At the r²SCAN level, trigonal intermetallic Ni2CuIn2 (space group P-3m1) ((0001) in-plane biaxial strain of -1.5%) shows a unit-cell edge length a of 4.087 Å, a cell parameter along the c axis of 5.370 Å, a mass per unit volume of 8.777 g/cc, an avg. NN distance r_NN of 2.508 Å, a minimum distance from Cu to its nearest neighbors of 2.473 Å and a maximum first-shell bond length around copper of 2.473 Å.
According to DD-r²SCANH, Ba2AlNbO6 (space group Fm-3m) (+1% biaxial strain in the (111) plane) has a calculated minimum direct band gap of 5.182 eV.
At the HSE level, tetragonal K2GeClBr5 (space group I4mm) shows a mass per unit volume of 3.420 g/cc, an avg. NN distance r_NN of 2.703 Å, a unit-cell edge length a of 7.427 Å, a cell parameter along the c axis of 10.31 Å and an average distance from the K site to its 12 nearest neighbors of 3.695 Å.
According to r²SCAN, rhombohedral Rb2KAg3Sb2 (rubidium potassium silver antimonide) (space group R-3m) has an E_form of -0.4 eV atom⁻¹.
According to r²SCAN+D3(BJ), monoclinic C8H10P2 (space group P21/c) (at a pressure of 1 GPa) has a maximum first-shell bond length around hydrogen of 1.102 Å and a relative volume change of -9.626 %.
According to r²SCAN, BaCu2Se2 (space group Pnma) (+1.5% biaxial strain in the (001) plane) has a volume of 22 Å3/atom. As measured, unstrained BaCu2Se2 (Pnma) has a volume of 21.78 Å³/atom (diffraction).
At the r²SCAN level, orthorhombic Ni3AuCu2Sb2 (nickel gold copper antimonide) (space group Amm2) shows a volume of 15 Å3/atom.
At the GW (G₀W₀@r²SCAN) level, In2Al2BP5 (space group Cm) (-1.2% biaxial strain in the (010) plane) shows a calculated minimum direct band gap of 1.546 eV.
According to vdW-DF, trigonal intermetallic CoAgSn2 (space group P-3m1) has an elastic constant C13 of 49.31 GPa, an elastic constant C33 of 105.2 GPa, an elastic constant C44 of 32.27 GPa, a Poisson's ratio (Voigt–Reuss–Hill average) of 0.333, a polycrystalline longitudinal sound velocity of 3.555 km s⁻¹ and a shear sound speed (polycrystalline) of 1.778 km s⁻¹.
At the HSE level, orthorhombic Al5N3PAs (space group C2221) shows a volume of 14 Å3/atom.
At the HSE level, orthorhombic BaPdS2 (barium palladium sulfide) (space group Cmcm) shows a calculated band gap of 1.5 eV.
According to GGA-PBEsol, coesite (SiO2) has a volume of 12 Å3/atom. In experiments on it, the volume is 11.38 Å³/atom (diffraction).